{"compound": "RbTl4Cl5", "space_group": "R-3m", "method": "r²SCAN+rVV10", "volume [Å³/atom]": 28}
{"compound": "thallium metaborate (TlBO2)", "space_group": "R32", "experiment": "TlBO2 (P41): volume = 15.91 Å³/atom (diffraction)", "method": "r2SCAN", "volume [Å³/atom]": 18}